DFT results

## sodium tetraiodoindate [#156]
PBE+D3(BJ) results
atomic volume: 34.6 Å^3/atom
experiment: NaInI4 (P21/c): volume 42.34 Å³/atom (diffraction)

## GeBiSb3Te7 [P3m1]
r2SCAN+rVV10 results
heat of formation: -0.14 eV per atom

## cinnabar-type mercuric telluride
HSE06@PBE results
calculated band-gap energy: 1.11 eV
experiment: HgTe (F-43m): band gap 0.0 eV (300 K)

## Cu₂InScO₄ [#162], uniaxial strain ε = +3% along [0001]
DFT-PBE results
mean ε_trans: -1.127 %